Simulation summary

Q: What does MACE-MPA-0+D3(BJ) (machine-learned potential) give for ordered Sc0.25In0.5Al0.25N (P-42m)?
A: The bulk modulus is 134 GPa.

Task: estimate the PET-OMat-S (machine-learned potential) result for ordered Ta0.5Nb0.5HfGe2 (Pmmm).
Answer: bulk modulus 131 GPa

Q: What does GFN1-xTB (tight binding) give for InGa2P3 (I-4m2)?
A: The bulk modulus is 72 GPa.

Q: What does PBE give for Sr2TiNbO6 (P4/mmm)?
A: The bulk modulus is 171 GPa.

Q: What does PBEsol give for antifluorite Mg2Ge (Fm-3m)?
A: The bulk modulus is 53 GPa.
Experimentally, it has a bulk modulus of 54.6 GPa (single crystal, from measured single-crystal elastic constants).

Task: estimate the MACE-MPA-0+D3(BJ) (machine-learned potential) result for AgCuS (Cmcm).
Answer: bulk modulus 39 GPa

Q: What does PET-OMat-S (machine-learned potential) give for Mg2SnO4 (Pbam)?
A: The bulk modulus is 128 GPa.

Task: estimate the SevenNet-0 (machine-learned potential) result for Mg6ZnSe7 (R-3m).
Answer: bulk modulus 68 GPa